Computed values

Task: estimate the GGA-PBEsol result for Co2FeMg [P4/mmm].
Answer: average DOS within approximately ±0.2 eV of the Fermi level 0.787 states/eV per atom, avg. Fermi velocity vF 2.307 10⁵ m/s, spin polarization near the Fermi level -19.68 % and maximum local spin moment 2.504 Bohr magnetons

Task: estimate the GGA-PBE result for cubic YGa₃ [Pm3̄m, no. 221] (same cell size and shape as YAl₃).
Answer: c44 40.31 GPa, VRH Poisson's ratio 0.265, polycrystalline P-wave velocity 4.400 km s⁻¹, aggregate shear-wave velocity VS 2.489 km s⁻¹ and Debye temperature from elastic constants 307.1 K

Task: estimate the rigid-ion Morse (force field) result for anatase-type stannic oxide [I4₁/amd, no. 141] ((001) biaxial strain, ε = +2.4%).
Answer: strain energy Es 16.56 meV/atom and average in-plane normal stress (+ tensile, − compressive) 8.098 GPa

Task: estimate the r²SCAN result for monoclinic HZO [Pc, no. 7].
Answer: calculated band gap 4.34 eV

Q: What does GGA-PBE give for high quartz (silicon dioxide)?
A: The atomic volume is 14.2 Å³/atom.
In the lab, SiO2 (P6222) shows a volume of 13.23 Å³/atom (diffraction).

Task: estimate the r²SCAN result for rocksalt manganese(II) sulfide (remark: not the ground state).
Answer: c44 45.10 GPa, maximum local spin moment 4.397 Bohr magnetons, VRH Poisson's ratio 0.262, polycrystalline P-wave velocity 5.770 km s⁻¹, aggregate shear-wave velocity VS 3.278 km s⁻¹ and Debye temperature from elastic constants 415.2 K
Experimentally, it has a C44 of 52 GPa (NaCl structure), an ordered moment of 5 μB (α, for Mn, 4.2 K) and a Debye temperature of 299 K (NaCl type, 298 K, diffraction, X-ray Debye-Waller factors).

Task: estimate the GGA-PBEsol result for orthorhombic Sc₄AlN₅ [Immm, no. 71] ((010) biaxial strain, ε = +0.8%).
Answer: d_max from N to its first coordination shell 2.262 Å and ε⊥ (normal to the (010) plane) -0.462 %

Task: estimate the GGA-PBEsol result for a two-dimensional crystal of SnCuO₂.
Answer: lowest optical phonon frequency at Γ (imaginary shown as negative) 153.4 1/cm

Q: What does r²SCAN give for calcite-type aluminum orthoborate?
A: The atomic volume is 7.9 Å³/atom.
When AlBO3 (R-3c) is measured, the volume is 7.91 Å³/atom (diffraction).

Q: What does GGA-PBEsol give for monoclinic La₄AgAuCu₂Se₈ [P2, no. 3] (+3% axial strain along [010] at fixed cross-section)?
A: The average nearest-neighbor distance is 2.607 Å, the minimum distance from Cu to its nearest neighbors is 2.399 Å and the d_max from Cu to its first coordination shell is 2.432 Å.

Task: estimate the LDA+U result for trigonal LiCaInF₆ [P3̄1c, no. 163].
Answer: calculated band gap 5.37 eV

Task: estimate the PET-OMat-S (machine-learned potential) result for trigonal SnSi₇C₈ [P3m1, no. 156] (remark: without LO-TO splitting).
Answer: highest-frequency Γ mode without LO–TO splitting 895 1/cm

Q: What does PBEsol+D3(BJ) give for rhombohedral InAlO₃ [R32, no. 155] (+2.25% axial strain along [11̄00] at fixed cross-section)?
A: The calculated band gap is 2.26 eV.

Q: What does GGA-PBE give for orthorhombic Ti₂CrN₃ [Immm, no. 71]?
A: The atomic volume is 9.3 Å³/atom.

Q: What does GGA-PBEsol give for cubic MoRu₂Al [Fm3̄m, no. 225]?
A: The heat of formation is -0.29 eV/atom.

Task: estimate the LDA (VWN) result for HfSnS4 [P-3m1].
Answer: directional harmonic mean hole mass ⟨1/mh*⟩⁻¹ 0.770 m0

Task: estimate the PBE+U result for orthorhombic Mg₄V₂O₇ [Cmce, no. 64].
Answer: net magnetic moment μ 0.00 μB/atom

Task: estimate the MACE-MPA-0 (machine-learned potential) result for a two-dimensional crystal of iron(II) selenide (uniaxially strained by +2% along a shortest lattice vector).
Answer: lowest optical phonon frequency at Γ (imaginary shown as negative) 105.3 1/cm

Task: estimate the GGA-PBEsol result for rhombohedral InAgBr₂ [R3m, no. 160] (under 1 GPa pressure).
Answer: cell parameter a 4.191 Å, lattice constant c 26.04 Å, calculated density 4.809 g/cm³, average nearest-neighbor distance 2.720 Å, minimum distance from Ag to its nearest neighbors 2.622 Å and d_max from Ag to its first coordination shell 2.623 Å

Q: What does GGA-PBEsol give for tetragonal Ta₃W₂Al₅ [P4/mmm, no. 123]?
A: The heat of formation is -0.07 eV/atom.

Task: estimate the CHGNet 0.3.0 (machine-learned potential) result for tetragonal AuPt [P4/mmm, no. 123].
Answer: c44 33.30 GPa, VRH Poisson's ratio 0.439, polycrystalline P-wave velocity 3.550 km s⁻¹, aggregate shear-wave velocity VS 1.175 km s⁻¹ and Debye temperature from elastic constants 155.0 K

Task: estimate the r²SCAN result for TaNb3C4 [C2/m] (on the lattice of TaNb3N4).
Answer: average nearest-neighbor distance 2.191 Å and average of the 6 shortest interatomic distances from the C site 2.210 Å

Q: What does DFT-LDA give for rhombohedral Cs₂LiLuCl₆ [R3̄m, no. 166] (+2.4% axial strain along [112̄0] at fixed cross-section)?
A: The calculated band gap is 5.05 eV.

Task: estimate the GGA-PBE result for TaNbCo4 [P-3m1] (+1% biaxial strain in the (0001) plane).
Answer: ε⊥ (normal to the (0001) plane) -0.737 %